First-principles data

Crystal  Symmetry  Method  Remark  Volume [Å³/atom]  measured
TiV2Mn  Immm  PBEsol  -  12.9  -
HgCd2SSe2  P1  HSE06  -  27.9  -
Sc4AsSe3  I4/mmm  r²SCAN  -  20.5  -
BaPdO3  P6_3mc  SevenNet-0 (machine-learned potential)  -  15.9  -
NbPd6Zn  P4/mmm  HISS  -  14.9  -
La2ScZn  P4mm  SevenNet-l3i5 (machine-learned potential)  -  28.4  -
YTiVIr2  F222  r²SCAN  -  18.5  -
TaMoS4  Amm2  rev-vdW-DF2  -  18.6  -
SrBi2O6  P-31m  SevenNet-l3i5 (machine-learned potential)  -  16.7  volume 15.77 Å³/atom (diffraction)
Pt4In3Ga  Fmmm  PET-OMAD-S (machine-learned potential)  doubtful: it relaxed to a cell whose proportions differ from the given one's by over 8%  16.8  -
Ba2Sr3CaO6  C2  HSE06  -  17.9  -
BaAg3In  I4mm  PBEsol  -  25.1  -
Ag2AlGaSTe3  P1  r²SCAN  -  28.1  -
In3GaTe2S2  Pm  PET-OMAD-S+D3(BJ) (machine-learned potential)  -  27.4  -
Rb2InBiI6  R3  PBEsol  -  46.5  -
PuBi  Fm-3m  PET-OMat-S (machine-learned potential)  not the ground state  33.2  -
Nb5Mo3  P4/mmm  r²SCAN  -  17.0  -
Bi3Te4  Cmmm  PBEsol  -  35.3  -
SnO2  Fd-3m  LDA  -  14.8  SnO2 (P42/mnm): volume 11.91 Å³/atom (diffraction)
TiPtCu2  P2_1/m  EAM (force field)  -  13.6  -
Ta7Cr6  R-3m  MACE-MPA-0 (machine-learned potential)  -  15.2  -
EuRhAl4SiGe  I4/mmm  MACE-MPA-0 (machine-learned potential)  -  18.4  -
manganese disulfide  R-3m  rev-vdW-DF2  -  17.3  MnS2 (Pa-3): volume 18.76 Å³/atom (diffraction)
CaPt2AlGe  P4/nmm  PBEsol  -  18.2  -
TaPd9Ga2  I4/mmm  PBEsol  -  14.6  -
Ba3Pt7Ga2  C2/m  r²SCAN  -  20.4  -
Nb2AgF12  P-1  r2SCAN+D3(BJ)  -  14.3  -
Gd2AgZn  P4/mmm  r²SCAN  -  23.6  -
Y3GeTe2  Immm  PET-OMat-S (machine-learned potential)  -  28.3  -
BaRuO4  I4_1/a  MACE-MPA-0 (machine-learned potential)  not the ground state  17.6  -
La4PdPS2  P2/m  r²SCAN  -  26.8  -
ordered Sc2Te0.75Se2.25  C2  HSE06  -  25.6  -